Mg3Ir2PdIn3, (10-10) slab, film thickness ~13 Å, plane indexed on the ordered lattice, Al replacing the outermost In atoms by r²SCAN → E_vac − EF 4.0 eV
TiMo2NbS8 (Imm2) by GAM → near-Fermi-level density of states (DOS, window half-width ≈ 0.4 eV) 0.240 states/eV per atom, spin polarization ratio near the Fermi energy 38.56 %, maximum spin magnetic moment on a single atom 0.426 μB
InGa5P3As3 (Pmm2), Ge_As (site 1 of 2), substitution level 1/6 by HSE → calculated largest Eg near the Fermi energy 1.025 eV, calculated energy separation between the highest filled and lowest empty states 0.000 eV
InGeTe3 (R-3) by HSEsol → calculated lowest direct bandgap 1.228 eV
FePd3 (I4/mmm), (100)-oriented surface, d_slab = 3.8 Å by GGA-PBEsol → net magnetic moment μ 1.1 Bohr magnetons per atom
MgHg3Se2Te2 (Cmm2) by r²SCAN → a 8.964 Å, length of lattice vector b 8.979 Å, lattice constant c 6.307 Å
ScBiS2, (010) slab, ~7 Å thick ({11-20} of the parent hexagonal lattice), outermost Sc replaced by La by HSE (remark: doubtful: the cells may differ in a second way, such as a distortion that only some of them made, so their differences needn't come from the stated change) → calculated lowest direct bandgap 0.401 eV
Ag3ZnAl6 (P-3m1), (10-10)-oriented surface, d_slab = 5.1 Å by GGA-PBEsol → surface energy σ 0.9 J/m²
CdSnAsSb (R3m) by PET-OMat-S (machine-learned potential) (remark: without LO-TO splitting) → top zone-centre optical mode 208 1/cm
ordered Ge1.5Si1.5N4 (Cc), Va_Ge× (site 1 of 3), 28-atom cell, μi = μi(pure element) by GGA-PBEsol → formation enthalpy 7.5 eV
Ba6RhPd2Au (R3), N_i×, 30 atoms per supercell by HSE → near-Fermi-level density of states (DOS, window half-width ≈ 0.4 eV) 0.480 states/eV per atom
Ti4Ru2Fe4Ir2ZnGa3 (Fmm2) by GGA-PBEsol → near-Fermi-level density of states (DOS, window half-width ≈ 0.4 eV) 0.822 states/eV per atom, spin polarization ratio near the Fermi energy -42.86 %, maximum spin magnetic moment on a single atom 0.811 μB, enthalpy of mixing ΔH_mix from the P-4m2 end members Ti2RuFe2IrGa2 and Ti2RuFe2IrZn2 4.499 meV per atom
Pt2NiZn (P4/mmm), neutral H interstitial, 32-atom cell, from the pure elements by r²SCAN (remark: doubtful: the cells may be in different spin or electronic states, so their differences needn't come from the stated change) → formation enthalpy -0.3 eV
LaTi2FeO6 (R3), Ti_La×, 40 atoms per supercell by optB88-vdW → near-Fermi-level density of states (DOS, window half-width ≈ 0.4 eV) 0.473 states/eV per atom, spin polarization ratio near the Fermi energy -67.57 %, total spin moment ms of the cell 13 μB, maximum spin magnetic moment on a single atom 3.478 μB
ordered Mg0.25Zn0.75O (P21/m), (010)-oriented surface, d_slab = 4.5 Å by HSE → calculated Eg 1.0 eV [lab value: Mg0.25Zn0.75O (alloy, wurtzite, P63mc): band gap 3.8 eV (film, 300 K, optical absorption)]
V5Cr4Ni (P4/mmm), (110)-oriented surface, d_slab = 8.2 Å by vdW-DF3-opt2 → near-Fermi-level density of states (DOS, window half-width ≈ 0.2 eV) 1.128 states/eV per atom